First-principles data

## delta-HAlO2 (Pnnm, no. 58)
PBEsol+D3(BJ) results
formation energy per atom: -2.40 eV/atom
lab value: HAlO2 (boehmite, Cmcm): formation enthalpy = -1000 kJ/mol (298 K)

## W3MoSi8 (P2/m)
MACE-MPA-0 (machine-learned potential) results
arithmetic mean of the Voigt and Reuss shear moduli: 195.3 GPa
Young's modulus (Voigt–Reuss–Hill average): 479.8 GPa

## tetragonal HgAl2S4 (P-42m, no. 111)
DFT-r2SCAN results
atomic volume: 22.7 Å³ per atom
lab value: HgAl2S4 (I-4): volume = 22.07 Å³/atom (diffraction)

## SrRuO3 (Pnma)
DFT-PBEsol results
atomic volume: 11.9 Å³ per atom
lab value: volume = 12.08 Å³/atom (diffraction)

## HfSeTe, free-standing 2D crystal
DFT-r2SCAN results
in-plane ⟨Y2D⟩: 61.68 N/m

## rhombohedral GeSi4 (R3m, no. 160), +2.25% shear strain between [11-20] and [1-100]
GFN1-xTB (tight binding) results
remark: doubtful: the gap is so narrow that the bands may be crossed or inverted
calculated smallest valence-to-conduction band gap at the same k-point: 0.958 eV

## HfZr3Au6In6 (I-42m), -1.6% biaxial strain in the (001) plane
PET-OMat-S (machine-learned potential) results
energy relative to the unstrained structure: 3.335 meV atom⁻¹
average in-plane normal stress (+ tensile, − compressive): -1.682 GPa

## Mg3CuO4 (Pm-3m), on the lattice of Mg3CdO4
DFT-r2SCAN results
B0: 95 GPa

## monoclinic Ti5CN4 (C2/m, no. 12), +0.75% shear strain between [001] and [010]
DFT (LDA) results
calculated energy gap: 0.00 eV

## B-tantala, at 6 GPa
DFT-PBEsol results
atomic volume: 11.4 Å³ per atom
lab value: Ta2O5 (Pmmm) at ambient pressure: volume = 12.73 Å³/atom (diffraction)

## SnSi5C6 (P31m)
WC results
harmonic average of the effective mass of holes over crystal directions: 0.662 mₑ

## α-SnCN2H5I3 (Amm2, no. 38), +3% uniaxial strain along [010]
PBEsol+D3(BJ) results
harmonic average of the effective mass of holes over crystal directions: 0.098 mₑ

## tetragonal KLaRu2O6 (P4/mmm, no. 123)
MACE-MPA-0 (machine-learned potential) results
remark: without LO-TO splitting
highest phonon wavenumber at q = 0 (without LO–TO splitting): 666 1/cm

## WSiC2 (Pm), +0.5% uniaxial strain along [010]
SevenNet-l3i5 (machine-learned potential) results
atomic volume: 11.7 Å³ per atom

## In2GaAl2P5 (Cm), +1.5% biaxial strain in the (100) plane
GLLB-SC results
calculated energy gap: 2.60 eV

## orthorhombic Ga2PAs (Pmn2_1, no. 31)
GFN1-xTB (tight binding) results
atomic volume: 23.2 Å³ per atom

## δ-tungsten mononitride (P-6m2, no. 187), +1.6% biaxial strain in the (0001) plane, other dimensions held
DFT-PBEsol results
remark: without LO-TO splitting
highest phonon wavenumber at q = 0 (without LO–TO splitting): 454 1/cm

## rhombohedral BiSb3Se3Te3 (R3m, no. 160), -2.25% biaxial strain in the (001) plane
PET-OMAD-S+D3(BJ) (machine-learned potential) results
energy relative to the unstrained structure: 4.611 meV atom⁻¹
average in-plane normal stress (+ tensile, − compressive): -1.279 GPa

## rhombohedral In2NP (R-3m, no. 166)
DFT (LDA) results
calculated energy gap: 0.00 eV

## orthorhombic PbNi2O3 (Cmmm, no. 65), at 6 GPa
DFT-PBEsol results
D(E) averaged from about 0.2 eV below to about 0.2 eV above EF: 0.684 states/eV per atom
spin polarization ratio near the Fermi energy: -26.52 %
maximum site-projected spin moment: 0.205 μB

## rhombohedral Li2TaNbO6 (R3, no. 146), -1.5% biaxial strain in the (11-20) plane
DFT-PBEsol results
unit-cell parameter c: 13.59 Å
D_calc: 6.189 g/cm^3
mean nearest-neighbour distance: 1.922 Å
minimum distance from Nb to its nearest neighbors: 1.890 Å
maximum first-shell Nb–neighbour separation r_max: 2.089 Å
strain perpendicular to the (11-20) plane: 0.950 %

## rhombohedral PbCdSeTe (R3m, no. 160), at 6 GPa
PET-OMat-S (machine-learned potential) results
atomic volume: 26.4 Å³ per atom

## monoclinic K6TaNbSe16 (C2, no. 5), -1% biaxial strain in the (001) plane
DFT-PBE results
a-axis length: 13.29 Å
cell parameter along the b axis: 8.507 Å
unit-cell parameter c: 13.57 Å
D_calc: 3.897 g/cm^3
mean nearest-neighbour distance: 2.647 Å
minimum distance from Nb to its nearest neighbors: 2.664 Å

## monoclinic ZnAl (Cm, no. 8)
DFT-r2SCAN results
D(E) averaged from about 0.2 eV below to about 0.2 eV above EF: 0.297 states/eV per atom